DFT results

According to r2SCAN+rVV10, Ca3(PO4)2 [R-3m] has a cell volume per atom of 11.2 Å^3/atom. In the lab, it shows a volume of 11.42 Å³/atom (diffraction).

At the HSEsol level, MgMnTe2 [P-3m1] shows a cell volume per atom of 25.0 Å^3/atom.

According to r²SCAN, LiDyPd6O8 [Pm-3] has a cell volume per atom of 11.8 Å^3/atom.

At the r2SCAN+D4 level, chalcopyrite ZnSiAs₂ [I4̄2d, tetragonal] shows a cell volume per atom of 21.2 Å^3/atom.

According to r2SCAN+D4, Bi₃SbTe₆ [R3m, rhombohedral] has a cell volume per atom of 34.9 Å^3/atom.

According to r2SCAN+U, orthorhombic LuMnO₃ has a cell volume per atom of 11.0 Å^3/atom. In the lab, LuMnO3 (P63cm) shows a volume of 11.98 Å³/atom (diffraction).

According to r2SCAN+rVV10, Bi₃RuO₇ [C222₁, orthorhombic] has a cell volume per atom of 14.1 Å^3/atom.

At the r2SCAN+U level, Ca₈La₈Fe₈Sn₇SbO₄₈ [P1, triclinic] shows a cell volume per atom of 12.5 Å^3/atom.

At the r²SCAN level, Li₃GaF₆ [R3, rhombohedral] shows a cell volume per atom of 9.6 Å^3/atom. When Li3GaF6 (C2/c) is measured, the volume is 10.22 Å³/atom (293 K, diffraction).

At the r²SCAN level, Ac5GaTe4 [I4/m] shows a cell volume per atom of 37.8 Å^3/atom.

According to r²SCAN, ScGaO₃ [P6₃cm, hexagonal] has a cell volume per atom of 10.9 Å^3/atom.

According to r²SCAN, Mg₃Ir₂In₂ [R3̄m, rhombohedral] has a cell volume per atom of 18.7 Å^3/atom.